vdW-DF-cx run on lanthanum yttrium scandium oxide (LaYSc2O6) (Cm, no. 8), +2% biaxial strain in the (001) plane finished: hole conductivity effective mass (directional harmonic mean) = 1.652 m_e
PET-MAD-S 1.6 (machine-learned potential) run on cubic perovskite BaTiO3, -1.6% biaxial strain in the (001) plane finished: volume per atom = 12 Å³ per atom [experiment: unstrained BaTiO3 (Pm-3m): volume = 12.87 Å³/atom (diffraction)]